Computed values

[HSE06] trigonal Ba2H3I [P-3m1]: theoretical largest spacing between adjacent energy levels near the Fermi level = 3.171 eV, theoretical occupied-unoccupied gap = 3.171 eV
[GW (G₀W₀@r²SCAN)] monoclinic AuLi5O4 [C2/m], S replacing O, 1 in 16: theoretical largest spacing between adjacent energy levels near the Fermi level = 4.469 eV, theoretical occupied-unoccupied gap = 4.469 eV
[HISS] monocalcium silicate-walstromite, Sc replacing Ca (site 1 of 3), 1 in 6: theoretical largest spacing between adjacent energy levels near the Fermi level = 5.940 eV, theoretical occupied-unoccupied gap = 1.675 eV, net spin magnetic moment per cell = 1 μB, maximum local spin moment = 0.694 μB
[LDA] perovskite KNiF3 [Pm-3m]: theoretical largest spacing between adjacent energy levels near the Fermi level = 1.032 eV, theoretical occupied-unoccupied gap = 1.032 eV; vs experiment: band gap 6.2 eV (cubic perovskite, approximate value)
[HSE06] YVO4 [I41/amd], Lu substituting for V, 1 in 6: theoretical largest spacing between adjacent energy levels near the Fermi level = 1.745 eV, theoretical occupied-unoccupied gap = 1.225 eV, net spin magnetic moment per cell = 2 μB, maximum local spin moment = 0.455 μB; vs experiment: undoped YVO4 (I41/amd): band gap 3.7 eV (phosphor host, Eu activated)
[vdW-DF3-opt1] Mg2SnSiN4 [I-4], Sb substituting for Si, under -1.5% of biaxial strain in the (001) plane, 1 in 4: theoretical largest spacing between adjacent energy levels near the Fermi level = 1.667 eV, theoretical occupied-unoccupied gap = 0.000 eV
[PBEsol] Ca2BiI [R-3m], Te substituting for I, 1 in 7: theoretical largest spacing between adjacent energy levels near the Fermi level = 0.719 eV, theoretical occupied-unoccupied gap = 0.000 eV
[AM05] orthorhombic As2CdSr2 [Cmc2_1]: theoretical largest spacing between adjacent energy levels near the Fermi level = 0.513 eV, theoretical occupied-unoccupied gap = 0.513 eV
[TASK] hexagonal Mo3S6Se2V [P-6m2]: theoretical largest spacing between adjacent energy levels near the Fermi level = 0.605 eV, theoretical occupied-unoccupied gap = 0.605 eV
[HISS] tetragonal CuLiO4Sr2 [P4/mmm], K replacing Li, 1 in 4 (remark: doubtful): theoretical largest spacing between adjacent energy levels near the Fermi level = 2.401 eV
[vdW-DF2] GaRhSe3, isolated sheet: theoretical largest spacing between adjacent energy levels near the Fermi level = 0.866 eV, theoretical occupied-unoccupied gap = 0.866 eV
[HSE06] monoclinic ferric niobate [P2/c]: theoretical largest spacing between adjacent energy levels near the Fermi level = 3.207 eV, theoretical occupied-unoccupied gap = 3.207 eV, maximum local spin moment = 4.239 μB; vs experiment: optical gap 2.04 eV (monoclinic, powder, diffuse reflectance)
[RS-DDH] Cd2B2O5 [P-1]: theoretical largest spacing between adjacent energy levels near the Fermi level = 5.604 eV, theoretical occupied-unoccupied gap = 5.604 eV
[HSE06] WMo3S4Se4 [Imm2], As substituting for S (next to 2 Mo and 1 W), 6.25% As: theoretical largest spacing between adjacent energy levels near the Fermi level = 1.137 eV, theoretical occupied-unoccupied gap = 0.000 eV
[MS1] Ca2GeS4 [Ama2], Ga substituting for Ge, 1 in 4: theoretical largest spacing between adjacent energy levels near the Fermi level = 3.127 eV, theoretical occupied-unoccupied gap = 0.000 eV
[r²SCAN+D3(BJ)-ATM] S4TeZr, Br replacing S (next to 2 Te and 1 Zr) in a sheet, 1 in 48 (remark: doubtful: the cells may differ in a second way, such as a distortion that only some of them made, so their differences needn't come from the stated change): theoretical largest spacing between adjacent energy levels near the Fermi level = 1.434 eV, theoretical occupied-unoccupied gap = 0.000 eV
[r²SCAN+D3(BJ)-ATM] Cu2ZnSiSe4 [Pmn21]: theoretical largest spacing between adjacent energy levels near the Fermi level = 0.919 eV, theoretical occupied-unoccupied gap = 0.919 eV; vs experiment: band gap 2.35 eV (roughly, a direct gap, at room temperature, by electrolyte electroreflectance, on a single crystal)
[PBEsol] tetragonal C2SiTi [P-4m2], neutral Si vacancy, 32-atom cell (remark: doubtful: the moment doesn't fit the electron count, so bands are partly filled on this k-mesh): theoretical largest spacing between adjacent energy levels near the Fermi level = 0.735 eV, theoretical occupied-unoccupied gap = 0.000 eV
[HSE06+D3(BJ)] triclinic Ga4In4SSe7 [P1], neutral Ga vacancy (site 1 of 4), 32-atom cell: theoretical largest spacing between adjacent energy levels near the Fermi level = 1.152 eV, theoretical occupied-unoccupied gap = 0.000 eV
[HSE06] rhombohedral MgO8Zn7 [R3m]: theoretical largest spacing between adjacent energy levels near the Fermi level = 2.576 eV, theoretical occupied-unoccupied gap = 2.576 eV
[HSE06] LiNbO3-type magnesium titanium trioxide [R3c], Ce replacing Ti, 1 in 14: theoretical largest spacing between adjacent energy levels near the Fermi level = 4.453 eV, theoretical occupied-unoccupied gap = 4.453 eV; vs experiment: undoped MgTiO3 (R-3): band gap 3.7 eV (298 K)
[GW (G₀W₀@r²SCAN)] cubic F6HfV [Fm-3m]: theoretical largest spacing between adjacent energy levels near the Fermi level = 5.982 eV, theoretical occupied-unoccupied gap = 4.407 eV
[PBE0-1/3] trigonal Al4As6BIn [P3m1], Ge replacing As (site 4 of 6), 1 in 24: theoretical largest spacing between adjacent energy levels near the Fermi level = 0.387 eV, theoretical occupied-unoccupied gap = 0.000 eV
[M08-HX] orthorhombic AsCaMgPSr [Cmc2_1]: theoretical largest spacing between adjacent energy levels near the Fermi level = 3.753 eV, theoretical occupied-unoccupied gap = 3.753 eV